| Compound | Space group | System | Functional | Remark | Result | experimental value |
|---|---|---|---|---|---|---|
| LiF | Fm-3m | - | r²SCAN0 | - | electronic dielectric constant 1.94 | electronic permittivity = 1.92 (square of refractive index) |
| orthoferrite SmFeO3 | Pnma | - | LDA | - | average volume per atom 10.4 Å³ per atom | volume = 11.64 Å³/atom (296 K, diffraction) |
| B3 aluminium phosphide | - | - | RPBE | without LO-TO splitting | highest optical phonon frequency at Γ 420 cm^-1 | zone-centre TO phonon = 440 cm⁻¹ (zincblende) |
| perovskite potassium cobalt trifluoride | Pm-3m | - | BLYP | - | E<sub>f</sub> -2.35 eV/atom | - |
| LaVO4 | P21/c | - | HSE06 | the highest of several in any direction | wavenumber of the LO mode at the zone centre 967 cm^-1 | - |
| C15 Fe<sub>2</sub>Gd | - | - | B3LYP | - | E<sub>f</sub> 0.04 eV/atom | formation enthalpy = -34.79 kJ/mol (298 K, solution calorimetry in molten Al) |
| K3CdB5O10 | P21/c | on the r2SCAN structure | r²SCAN0 | - | calculated energy band gap 6.72 eV | - |
| SrNa<sub>2</sub>GeS<sub>4</sub> | R3c | - | HSE06+D3 | - | average volume per atom 21.9 Å³ per atom | volume = 23.15 Å³/atom (296 K, diffraction) |
| B20 RuGe | P213 | - | HSE06 | - | calculated energy band gap 0.61 eV | band gap = 0.15 eV (B20 cubic, ceramic, electrical resistivity) |
| YB<sub>6</sub> (yttrium hexaboride) | Pm-3m | - | PBEsol | - | E<sub>f</sub> -0.40 eV/atom | - |
| manganese(II) metasilicate clinopyroxene | - | - | vdW-DF3-opt2 | - | average volume per atom 11.6 Å³ per atom | volume = 11.39 Å³/atom (diffraction) |
| chalcostibite copper antimony disulphide | - | - | RPBE | - | average volume per atom 22.4 Å³ per atom | volume = 20.69 Å³/atom (diffraction) |
| OsO<sub>4</sub> (osmium(VIII) oxide) | C2/c | - | r²SCAN+rVV10 | - | calculated minimum vertical gap between the valence and conduction bands 3.69 eV | - |
| C15 Mo<sub>2</sub>Zr | Fd-3m | - | r²SCAN, at 300 K with vibrations | - | average volume per atom 18.4 Å³ per atom | volume = 18.15 Å³/atom (diffraction) |
| ReSi | P213 | - | rev-vdW-DF2 | - | cell length a 4.788 Å | a = 4.775 Å (FeSi type) |
| Na2SiO3 | Cmc21 | - | MS2 | - | average volume per atom 12.7 Å³ per atom | volume = 12.58 Å³/atom (diffraction) |